Within PBEsol, Ni2CoAgIn2 in Amm2 (on the lattice of Ni2AuAgIn2) is found to have a magnetic moment of 0.4 μB/atom.

C20H16Br4FeS8Se8 in P-1, no. 2 (under biaxial strain of -2.4% in the (010) plane) was studied in LDA, where its magnetic moment equals 0.1 μB/atom.

Na2US3 (sodium uranium sulfide) in C2/m, no. 12 was studied in r2SCAN+SOC, where its magnetic moment equals 0.3 μB/atom.

O6RbSbV2 in I-42m, no. 121 (under an applied pressure of 6 GPa) was studied in WC, where its magnetic moment equals 0.2 μB/atom.

Within r2SCAN, Pb2FeMoO6 (lead iron molybdenum oxide) in P4/mmm, no. 123 (remark: doubtful) is found to have a magnetic moment of 0.4 μB/atom.

double perovskite CoFeLa2O6 in R-3, no. 148 was studied in SCAN, where its magnetic moment equals 0.5 μB/atom.

Within vdW-DF-cx, Ba2LaRhO6 in C2/m is found to have a magnetic moment of 0.2 μB/atom.

Ti6Co5Ir in Immm (+2% uniaxial strain along [010]) was studied in r2SCAN, where its magnetic moment equals 0.5 μB/atom.

the Ir-Co-Ni compound IrCo5Ni in Cmmm, no. 65 (+3% (100) biaxial strain, out-of-plane dimension fixed) was studied in PBEsol, where its magnetic moment equals 1.3 μB/atom.

Within TM, Zr3VSe8 in R-3m is found to have a magnetic moment of 0.1 μB/atom.

Within SOGGA, V3Re2Al in P4/mmm (on the lattice of V3Ta2Al) is found to have a magnetic moment of 0.1 μB/atom.

the Mo-Cr-Pt compound MoCrPt6 in P4/mmm, no. 123 (under biaxial strain of +3% in the (100) plane) was studied in LDA, where its magnetic moment equals 0.5 μB/atom.

U2BiN2 (uranium bismuth nitride) in I4/mmm, no. 139 was studied in LDA, where its magnetic moment equals 0.6 μB/atom.

Mn2RuZnC (manganese ruthenium zinc carbide) in P4/mmm, no. 123 was studied in SCAN (remark: not the ground state), where its magnetic moment equals 1.3 μB/atom.

Within PBEsol, the Mn-Ir-Zn compound MnIrZn4 in C2/m, no. 12 (+1.5% strain along the [100] axis, no transverse cell relaxation) is found to have a magnetic moment of 0.0 μB/atom.

CrHf2NbN4 (chromium hafnium niobium nitride) in C2/m, no. 12 was studied in PBEsol, where its magnetic moment equals 0.2 μB/atom.

RbVBr3 in P63/mmc was studied in WC, where its magnetic moment equals 0.6 μB/atom.

Within vdW-DF2, LaCoPtSi2 (lanthanum cobalt platinum silicide) in P4/nmm, no. 129 is found to have a magnetic moment of 0.1 μB/atom.

Within HSE06, the Cr-Co-Pt compound CrCoPt2 in P4/mmm, no. 123 (under biaxial strain of +4.5% in the (001) plane) (remark: doubtful: the cells may be in different spin or electronic states, so their differences needn't come from the stated change) is found to have a magnetic moment of 1.5 μB/atom.

Within PBEsol+SOC, the Rh-Co-Ni compound RhCo2Ni in Pmm2, no. 25 (under biaxial strain of +1.5% in the (001) plane) is found to have a magnetic moment of 1.2 μB/atom.

Within HSE06, the Co-Cu-Ni compound Co2Cu2Ni in P1, no. 1 is found to have a magnetic moment of 0.9 μB/atom.

the Ta-Mn-Os compound Ta2MnOs in P4/mmm, no. 123 was studied in LDA, where its magnetic moment equals 0.0 μB/atom.

Within HSE06, AsLuOV in Pmma, no. 51 is found to have a magnetic moment of 0.0 μB/atom.

Within PBEsol, Ag4Ge2MnNiS8 in Amm2, no. 38 is found to have a magnetic moment of 0.4 μB/atom.

Hf2SnV2S10 (hafnium tin vanadium sulfide) in P-3m1, no. 164 was studied in rVV10, where its magnetic moment equals 0.1 μB/atom.

Within r2SCAN, Gd2Sc2O (gadolinium scandium oxide) in P4/mmm, no. 123 (under an applied pressure of 8 GPa) is found to have a magnetic moment of 2.9 μB/atom.

Within EV93, the Gd-Ni-Pb compound GdNiPb2 in P4/nmm, no. 129 (lattice parameters set to GdNiSb2 values) is found to have a magnetic moment of 1.8 μB/atom.

In experiments on unstrained MnCo2Sn (Fm-3m), the saturation moment per atom is 1.27 μB. Within HSE06, MnCo2Sn in Fm-3m (+3% uniaxial strain along [110]) (remark: doubtful: the cells may be in different spin or electronic states, so their differences needn't come from the stated change) is found to have a magnetic moment of 1.6 μB/atom.

As measured, unstrained FeNi (alloy, Fm-3m) has a saturation moment per atom of 1.64 μB (magnetic induction). Within r2SCAN-L, tetrataenite (FeNi) (-2.4% [001] uniaxial strain) is found to have a magnetic moment of 1.6 μB/atom.

the Ru-Co compound Ru3Co2 in I4/mmm, no. 139 was studied in PBEsol, where its magnetic moment equals 0.5 μB/atom.

FeIr4 in C2/m was studied in PBEsol+SOC, where its magnetic moment equals 0.0 μB/atom.

Within r2SCAN, La2FeGe4 (lanthanum iron germanide) in Amm2, no. 38 is found to have a magnetic moment of 0.4 μB/atom.